| formula | symmetry | case | theory | remark | calculated bandgap energy [eV] | measured |
|---|---|---|---|---|---|---|
| α-V<sub>2</sub>O<sub>5</sub> | Pmmn | - | r²SCAN | doubtful: two programs disagree under PBEsol | 2.20 | optical gap 2.24 eV (orthorhombic layered (Pmmn), optical transmission) |
| LaBaNO | Cm | - | RS-DDH | - | 2.16 | - |
| ZnBaO<sub>2</sub> | Cmcm | at 8 GPa | B3LYP | - | 4.41 | - |
| ordered LaBr<sub>2</sub>I<sub>0.5</sub>Cl<sub>0.5</sub> | Amm2 | +3.6% shear strain between [010] and [100] | r²SCAN | - | 2.86 | - |
| AgYO<sub>2</sub> | P6<sub>3</sub>/mmc | - | HSE | - | 3.85 | - |
| ordered Ta<sub>0.5</sub>Nb<sub>0.5</sub>Ru | P4/mmm | - | LDA | - | 0.00 | - |
| CoLaSi | I4<sub>1</sub>md | - | HSE | - | 0.00 | - |
| Zn<sub>2</sub>InMo | P4/mmm | - | LDA | - | 0.00 | - |
| ordered CsAuZn<sub>0.5</sub>Hg<sub>0.5</sub>Te<sub>2</sub> | C222 | - | DD-r²SCANH | - | 2.08 | - |
| In<sub>2</sub>GeBr<sub>2</sub>I<sub>2</sub> | C2/m | - | HSE | - | 1.61 | - |
| InZr<sub>4</sub>N<sub>2</sub>S | P-6m2 | - | r²SCAN | - | 0.00 | - |
| CuSrSeF | P4/nmm | on the lattice of SrCuSF | PBE0 | - | 3.62 | CuSrSeF (P4/nmm): band gap 2.8 eV (film, UV-vis-NIR optical transmission) |
| CoO | R3m | - | HISS | doubtful | 3.21 | - |
| Ga<sub>4</sub>In<sub>3</sub>P<sub>6</sub>As | R3m | +3% biaxial strain in the (0001) plane, other dimensions held | HSE | - | 1.15 | - |
| CoMnFe<sub>2</sub>Sr<sub>2</sub>Si<sub>4</sub> | C222 | - | r²SCAN | doubtful: the cell isn't fully relaxed | 0.00 | - |
| V<sub>2</sub>HfO<sub>4</sub> | I4<sub>1</sub>/amd | - | PBEsol+DMFT | - | 1.56 | - |
| wurtzite AlSb | P63mc | - | DD-r²SCANH | - | 1.74 | AlSb (zincblende, F-43m): band gap 1.63 eV |
| Ti<sub>2</sub>CN | Pnnm | on the lattice of Zr2CN | WC | - | 0.00 | - |
| BeCdZn2Se4 | R3m | on the lattice of BeCdZn2S4 | WC | - | 1.28 | - |
| chalcopyrite BeGeN<sub>2</sub> | - | +0.8% biaxial strain in the (001) plane | HSE03 | - | 4.23 | unstrained BeGeN2 (Pmc21): band gap 4.9 eV (powder, diffuse reflectance) |
| SnSe | P6<sub>3</sub>mc | on the lattice of GeSe | HSE | - | 0.00 | unstrained SnSe (orthorhombic GeS type, Pnma): band gap 0.9 eV |
| ordered In<sub>0.25</sub>Al<sub>0.75</sub>P<sub>0.5</sub>Sb<sub>0.5</sub> | R3m | +1.5% biaxial strain in the (0001) plane | optB88-vdW | - | 0.36 | - |
| TaTlK<sub>2</sub>Se<sub>4</sub> | I-42m | - | B3PW91 | - | 3.39 | - |
| ordered ZnSe<sub>0.8</sub>Te<sub>0.2</sub> | R3m | - | HSE | - | 1.47 | - |
| AlSiP | R3m | - | GGA-PBEsol | - | 1.01 | - |
| MoTaSSe<sub>3</sub> | P3m1 | - | r²SCAN+rVV10 | - | 0.00 | - |
| Ga2AsBi | R3m | - | HSE12 | - | 0.00 | - |
| Hf<sub>5</sub>C | R-3m | - | rev-vdW-DF2 | - | 0.00 | - |
| ScGaN2 | Pmc21 | - | LDA | - | 2.48 | - |
| BiAlO<sub>3</sub> | C2/m | - | sX-LDA | - | 3.37 | - |
| CsKPdGe2 | P-6m2 | +2% biaxial strain in the (10-10) plane, other dimensions held | SCAN | - | 0.53 | - |
| Ga<sub>2</sub>CuAsS<sub>2</sub> | I-4m2 | +2% uniaxial strain along [100] | r²SCAN | - | 0.27 | - |